Calculated properties

ordered HgSn0.5Ge0.5P2 (space group I-4) by GW (G0W0 from HSE06) -> calculated band gap 0.64 eV
C16H48Ge4In2P2 (space group P-1) by PBEsol+D3(BJ) -> calculated band gap 3.68 eV
BaLaMgSrTe4 (space group P2/m) by r2SCAN+D4+SOC -> calculated band gap 0.00 eV
RbMgAuTe2 (space group Cmme) by DFT-HSE06 -> calculated band gap 2.84 eV
In3O8ScSr2 (space group R-3m), lattice parameters set to Sr2In3GaO8 values by vdW-DF-cx -> calculated band gap 2.22 eV
Rb2Li2ZrS4 (space group C2) by DFT-HSE06 -> calculated band gap 1.39 eV
Ti5WZn2 (space group I4/mmm) by DFT (LDA) -> calculated band gap 0.00 eV
Nb4Co3Ni3Al2 (space group Pm) by DFT-HSE06 -> calculated band gap 0.00 eV
CH7P7O4 (space group Pc), (100) biaxial strain, ε = -1% by HSE06+D3 -> calculated band gap 1.98 eV
AuZr4 (space group C2/m) by vdW-DF-cx -> calculated band gap 0.00 eV
Sc5Co4Ga (space group P4/mmm), +1.6% uniaxial strain along [100] by DFT-r2SCAN -> calculated band gap 0.00 eV
CGaMoRe (space group P-3m1) by DFT-HSE06 -> calculated band gap 0.00 eV
HgAl4As4S (space group R3m) by DFT-HSE06 -> calculated band gap 2.05 eV
ordered Cd0.5Mg0.5Se (space group Pmmn) by LDA (VWN) (remark: doubtful: the gap is so narrow that the bands may be crossed or inverted) -> calculated band gap 0.07 eV
CH7Ga3O (space group P-1) by HSE06+D3(BJ) -> calculated band gap 3.69 eV
CuLuO2 (space group R-3m), uniaxially strained by -2.4% along [1-100] by TASK -> calculated band gap 3.18 eV
CuIr2Zr2 (space group C2/c) by DFT-HSE06 (remark: doubtful: it relaxed to a cell whose proportions differ from the given one's by over 8%) -> calculated band gap 0.00 eV
CaMn2O3 (space group Immm) by DFT-HSE06 -> calculated band gap 2.31 eV
Al2PoTe2 (space group Imm2) by DFT-PBEsol -> calculated band gap 0.38 eV
chalcopyrite As2SnZn by DFT-r2SCAN -> calculated band gap 0.33 eV [expt.: band gap 0.73 eV]
Au3Cu (space group Pmmn) by MS-B86bl -> calculated band gap 0.00 eV [expt.: Au3Cu (ordered L1_2, Pm-3m): band gap 0 eV (metallic, no gap)]
Ga2Se2Te (space group I41md), -1% biaxial strain in the (100) plane by DD-PBE0 -> calculated band gap 2.55 eV
C4H20Cl6Ir2O6 (space group P-1) by TASK -> calculated band gap 2.70 eV
CoNiSn2Sr (space group P4/nmm) by DFT-PBEsol -> calculated band gap 0.00 eV
C5Si3W2 (space group Imm2) by DFT-r2SCAN -> calculated band gap 0.00 eV
MoN (space group P63/mmc), +0.8% uniaxial strain along [1-100] by DFT-HSE06 -> calculated band gap 0.00 eV [expt.: unstrained MoN (P63mc): band gap 0 eV (a metal, no gap)]
AlCuNi (space group Imma), at p = 4.5 GPa by DFT (LDA) -> calculated band gap 0.00 eV
AlF6NiTl (space group P312) by PBEsol+DMFT -> calculated band gap 5.72 eV
Ag3Nb (space group P4/nmm) by DFT-PBEsol -> calculated band gap 0.00 eV
SrHOCl (space group C2/m) by DFT-PBEsol -> calculated band gap 4.79 eV
ordered In0.5Al0.5S0.25Te0.75 (space group P3m1) by HLE17 -> calculated band gap 0.98 eV
ClFYb (space group P4/nmm), at p = 6 GPa by DFT-HSE06 (remark: doubtful: two programs disagree under PBEsol; 4f levels left out) -> calculated band gap 7.13 eV